First-principles data

Crystal & Symmetry & System & Method & Remark & Volume [Å³ per atom] & expt. \\
\hline
MoReS3Se & Pmm2 & -1.6% biaxial strain in the (010) plane & rev-vdW-DF2 & - & 17.8 & - \\
NaNbS3 & R3c & - & GGA-PBEsol & - & 21.0 & - \\
Mg2CdZn3O6 & Cm & - & MACE-MPA-0 (machine-learned potential) & - & 13.0 & - \\
B2 InY & - & - & r²SCAN & doubtful & 26.5 & volume = 27.65 Å³/atom (diffraction) \\
ordered W0.25Mo0.75S1.5Se0.5 & P3m1 & +4.5% biaxial strain in the (0001) plane & PET-OMat-S+D3(BJ) (machine-learned potential) & - & 19.3 & - \\
AlNbO6Pb2 & P4/mmm & +1% biaxial strain in the (001) plane & MACE-MPA-0 (machine-learned potential) & - & 12.9 & - \\
N5Sc4Y & Immm & -0.8% biaxial strain in the (001) plane & GGA-PBEsol & - & 11.7 & - \\
NdAlSi & I41md & - & GGA-PBE & - & 22.0 & - \\
cubic perovskite rubidium lead iodide & - & - & r²SCAN & - & 50.9 & - \\
O6SbSr2Ta & I4/m & - & SevenNet-0 (machine-learned potential) & - & 14.7 & - \\
strontium lanthanum gallate & I4mm & - & RPBE & - & 14.2 & - \\
SnSiGeO6 & P1 & +1.6% biaxial strain in the (010) plane & rigid-ion Morse (force field) & - & 16.7 & - \\
antifluorite Na2Se & Fm-3m & - & DFT-LDA & - & 24.6 & volume = 26.31 Å³/atom (diffraction) \\
LiS6Ti3 & P-3m1 & +1% biaxial strain in the (0001) plane & PBE+D3(BJ) & - & 17.1 & - \\
Al3Ga3PSb5 & P3m1 & - & GGA-PBE & - & 28.6 & - \\
TiO2 & P3221 & +0.8% uniaxial strain along [1-100] & GFN1-xTB (tight binding) & - & 17.1 & unstrained TiO2 (P42/mnm): volume = 10.39 Å³/atom (300 K, diffraction) \\
SiSn & P3m1 & +1.5% biaxial strain in the (0001) plane & GFN1-xTB (tight binding) & - & 27.5 & - \\
CoCr4Fe7O16 & P-4m2 & - & PBE+U & - & 11.1 & - \\
Li3Ag3Sn2 & Pmm2 & -1.5% biaxial strain in the (001) plane & GGA-PBE & - & 18.1 & - \\
CsCl-type ruthenium aluminide & - & -1.2% biaxial strain in the (001) plane & GGA-PBE & - & 13.4 & unstrained RuAl (Pm-3m): volume = 13.39 Å³/atom (diffraction) \\
In2Ga2S2TeSe & P3 & - & PET-MAD-S 1.6+D3(BJ) (machine-learned potential) & - & 26.7 & - \\
As2MgRe & R3m & - & GGA-PBE & - & 24.3 & - \\
CSi2 & C2/m & -1.6% biaxial strain in the (100) plane & MEAM (force field) & - & 13.0 & - \\
Pb2Se3Zn & Immm & - & PET-OMat-S (machine-learned potential) & - & 26.4 & - \\